c-BP, -0.75% uniaxial strain along [111]
functional: WC
atomic volume: 12 A^3/atom
expt.: unstrained BP (F-43m): volume = 11.77 Å³/atom (diffraction)

NaSn (P4/mmm, tetragonal)
functional: DFT-PBEsol
calculated VBM–CBM gap: 0.0 eV

bcc Ti
functional: PET-OMat-S (machine-learned potential)
atomic volume: 17 A^3/atom
expt.: volume = 17.68 Å³/atom (298 K, diffraction)

CdCSe₃ (R3̄c, rhombohedral)
functional: DFT-PBEsol
remark: doubtful: the gap is so narrow that the bands may be inverted
harmonic average of the effective mass of holes over crystal directions: 0.683 m_e

rock salt ScSe (Fm3̄m, cubic)
functional: SCAN
enthalpy of formation: -1.8 eV atom⁻¹

B20 RuSi
functional: DFT-PBEsol
remark: without LO-TO splitting
highest optical phonon frequency at Γ: 446 1/cm

GaAl2P3 (P3m1)
functional: PET-OMAD-S (machine-learned potential)
enthalpy of formation: -0.5 eV atom⁻¹

half-Heusler ScPdSb
functional: DFT-PBEsol
G_VRH: 51.21 GPa
Hill-averaged Young's modulus: 133.2 GPa
C11: 164.9 GPa
C12: 84.82 GPa
C44: 60.39 GPa

IrRhCu₂ (P3m1, trigonal)
functional: PET-OMat-S (machine-learned potential)
G_VRH: 90.67 GPa
Hill-averaged Young's modulus: 236.4 GPa
C11: 367.9 GPa
C12: 149.7 GPa
C13: 115.8 GPa
C33: 320.4 GPa

YRu₂Si₂ (Fmmm, orthorhombic)
functional: DFT-PBEsol
lattice parameter a: 5.849 Å
b: 5.847 Å
cell length c: 9.506 Å
density: 7.094 g/cm3
nearest-neighbor distance averaged over all atoms: 2.515 Å
average distance between Y and its 18 nearest neighbours: 3.202 Å

Ag (Fm-3m)
functional: DFT-PBEsol
bulk modulus K: 119 GPa
expt.: bulk modulus = 103.8 GPa (300 K, adiabatic)

ordered Sc₀.₂₅Ga₀.₂₅Al₀.₅N (I4̄, tetragonal)
functional: DFT-PBEsol
direction-averaged n(0): 2.388
birefringence (n_e − n_o): -0.017

β-SiC, +2% uniaxial strain along [110]
functional: DFT-PBEsol
atomic volume: 10 A^3/atom
expt.: unstrained SiC (F-43m): volume = 10.35 Å³/atom (diffraction)

anti-NiAs-type NbN
functional: DFT-PBEsol
lattice parameter a: 2.958 Å
cell length c: 5.504 Å
density: 8.515 g/cm3
nearest-neighbor distance averaged over all atoms: 2.193 Å
expt.: a = 2.968, c = 5.535 Å (δ', anti-NiAs type, nominal formula, NbNx); NbN (cubic, Fm-3m): density = 8.47 g/cm³ (298 K)

hcp Re (P6₃/mmc, hexagonal)
functional: EAM (force field)
remark: without LO-TO splitting
highest optical phonon frequency at Γ: 249 1/cm

body-centered cubic Li
functional: DFT (r2SCAN)
ρ(300 K): 10 μΩ cm
expt.: resistivity = 8.47 μΩ cm (273 K, printed as conductivity)